| compound | space group | case | functional | remark | result | experiment |
|---|---|---|---|---|---|---|
| BaRuN3 | No. 63 | - | GGA-PBEsol | - | electronic density of states near the Fermi level (within about 0.2 eV) 0.328 states/eV per atom | - |
| HfRhIn5 | No. 123 | - | r2SCAN-L | - | reflectance R at λ = 589 nm 55.22 %; RI at 589 nm 3.261; extinction coefficient at 589 nm 3.313; RI at 193 nm 0.740; extinction coefficient at 193 nm 2.314 | - |
| MnNi3Pd | No. 107 | - | r²SCAN | - | magnetic moment 1.3 Bohr magnetons per atom | - |
| In3GaPAs3 | No. 156 | -1.5% biaxial strain in the (0001) plane | r²SCAN | - | (0001) out-of-plane strain 0.736 % | - |
| C11H8BrN3O | No. 2 | at 3 GPa | PET-OMat-S+D3(BJ) (machine-learned potential) | - | atomic volume 9 A^3/atom | C11H8BrN3O (P-1) at ambient pressure: volume = 10.80 Å³/atom (173 K, diffraction) |
| Cu2GaMnSe4 | No. 5 | - | GGA-PBEsol | - | electronic density of states near the Fermi level (within about 0.4 eV) 0.323 states/eV per atom; spin polarization around the Fermi energy 79.59 %; maximum site-projected spin moment 3.815 μ_B; ΔE vs. I-42m order -2.507 meV atom⁻¹ | - |
| Ni | Fm-3m | - | GGA-PBEsol | - | magnetic moment 0.6 Bohr magnetons per atom | saturation moment per atom = 0.616 μB (extrapolated to 0 K) |
| Pb2LaBiO6 | No. 12 | on the lattice of Ba2LaBiO6 | r²SCAN | - | theoretical bandgap 1.6 eV | - |
| O'3-sodium nickel oxide | - | -0.75% biaxial strain in the (001) plane | LDA+U | - | magnetic moment 0.2 Bohr magnetons per atom | - |
| In2B2P3As | No. 156 | - | LDA | doubtful | electronic density of states near the Fermi level (within about 0.2 eV) 0.407 states/eV per atom | - |
| C6H4Br2O2S | No. 7 | +2% biaxial strain in the (001) plane, other dimensions held | LDA | - | theoretical minimum direct band gap 3.017 eV | - |
| molybdenum(III) oxide (Mo2O3) | No. 167 | - | HLE17 | - | theoretical bandgap 0.0 eV | - |